Computed values

crystal  symmetry  system  theory  remark  theoretical minimum direct energy gap [eV]  experimental value
AgCl  -  thin (001)-oriented layer, approximately 11 Å thick, with Cu on the outermost Ag sites  r2SCAN meta-GGA  -  1.293  -
3R-S2W  #160  -  SCAN  -  1.937  smallest direct gap = 2.06 eV (3R, 77 K, A exciton transition energy, exciton binding not added)
InS  #194  free-standing 2D crystal, 1-layer  HSE06@PBE  -  2.736  bulk InS (orthorhombic, Pnnm): smallest direct gap = 2.58 eV (single crystal, 10 K, optical absorption)
beta-N4Si3(0001)  #176  7.3 Å slab  PBE0@PBE  -  4.004  bulk N4Si3 (c (cubic), Fd-3m): band gap = 4.8 eV
FK(110)  #225  3.8 Å slab  HSE06@PBE  -  6.777  bulk FK (NaCl structure, Fm-3m): band gap = 11.0 eV (approximate value)
wurtzite SeZn(11-20)  -  4.0 Å slab  HSE06@PBE  -  3.751  bulk SeZn (wurtzite, P63mc): band gap = 2.8 eV (300 K, direct)
BaO6PbSn2(100)  #121  8.8 Å slab  DFT (PBEsol)  -  1.218  -
scheelite-type O4SiZr(001)  -  13.1 Å slab  HSE06@PBE  -  6.344  -
zinc blende CdS(110)  -  6.2 Å slab  HSE06@PBE  -  2.670  bulk CdS (sphalerite, F-43m): band gap = 2.42 eV (298 K)
AlBN2(010)  #8  4.0 Å slab  HSE06@PBE  -  2.469  -
trirutile F6Li2Ti(001)  -  4.5 Å slab  r²SCAN+D3(BJ)-ATM  -  5.363  -
BN  #42  -  r2SCAN meta-GGA  -  5.174  BN (hexagonal layered, P63/mmc): smallest direct gap = 6.36 eV (film, 300 K, photocurrent excitation spectroscopy)
Ag2AsKO4(100)  #121  11.8 Å slab  DFT (PBEsol)  -  0.454  -
GaLiO2(001)  #141  4.3 Å slab  HSE06 hybrid DFT  -  2.960  bulk GaLiO2 (Pna21): band gap = 5.6 eV (powder, optical band gap)
Al2AsGa3P4(010)  #8  3.9 Å slab  DFT (PBE)  -  2.129  -
rock salt SSr  -  -  HSE06 hybrid DFT  -  4.001  smallest direct gap = 4.83 eV (NaCl type, single crystal, 2 K, direct gap at X point)
AlO4Ta(010)  #15  15.0 Å slab  revTPSS  -  3.198  -
Ga3InSe4  #8  free-standing 2D crystal, 2-layer  PBE+D3  -  1.341  -
Cd2Sb2Sr  -  thin (11-20)-oriented layer, approximately 9 Å thick  DFT (PBEsol)  -  0.673  -
BiGe2SbTe5(010)  #8  9.2 Å slab  HSE06 hybrid DFT  doubtful: differences from other cells or methods may come from unequal k-meshes, smearings or other settings  0.460  -
AlSb  -  thin (110)-oriented layer, approximately 13 Å thick  r²SCAN+rVV10  -  1.457  -
PbSeSnTe(11-20)  #160  4.5 Å slab  PBE0@PBE  -  2.369  -
Na3O4V(100)  #121  7.5 Å slab  DFT (PBE)  -  1.950  -
BaCdFP(100)  #129  6.4 Å slab  HSE06@PBE  -  1.529  -